First-principles data

When Ti2CS (P63/mmc) is calculated with PBEsol, the resistivity at 300 K is 14.8 μΩ cm. Experiment gives Ti2CS (P63/mmc) a resistivity of 52 μΩ cm (MAX phase, 300 K, residual resistivity ratio 2.3). We ran r2SCAN on AlSiSr (P-6m2, no. 187) and found that its resistivity at 300 K is 54.9 μΩ cm. We ran PBEsol on molybdenum monophosphide (P-6m2, no. 187) and found that its resistivity at 300 K is 10.2 μΩ cm. When antiperovskite InNSc3 is calculated with PBEsol, the resistivity at 300 K is 19.2 μΩ cm. When hcp Cd (P63/mmc) is calculated with r2SCAN, the resistivity at 300 K is 9.7 μΩ cm. Experimentally, it has a resistivity of 6.8 μΩ cm (polycrystal, 273 K, handbook value). We ran PBEsol on 4H-metallic silver (P63/mmc, no. 194) (-1.5% isotropic strain within the (0001) plane) and found that its resistivity at 300 K is 1.7 μΩ cm. When unstrained Ag (cubic, Fm-3m) is measured, the resistivity is 1.59 μΩ cm (293 K). When Co6NbTa (P-6m2, no. 187) is calculated with PBEsol, the resistivity at 300 K is 11.8 μΩ cm. When D022 tantalum trialuminide is calculated with PBEsol (remark: doubtful), the resistivity at 300 K is 23.7 μΩ cm. As measured, TaAl3 (I4/mmm) has a resistivity of 141.9 μΩ cm. When MoRu3 (P-6m2, no. 187) is calculated with PBEsol, the resistivity at 300 K is 16.0 μΩ cm. We ran r2SCAN on TiTaMo2 (P4mm) and found that its resistivity at 300 K is 18.4 μΩ cm. When rock salt zirconium(III) nitride (Fm-3m, no. 225) (-2% isotropic strain within the (001) plane) is calculated with PBEsol, the resistivity at 300 K is 10.0 μΩ cm. In experiments on unstrained ZrN (cubic, Fm-3m), the resistivity is 20 μΩ cm (293 K). When AuInPdSb (P3m1, no. 156) is calculated with PBEsol, the resistivity at 300 K is 14.9 μΩ cm.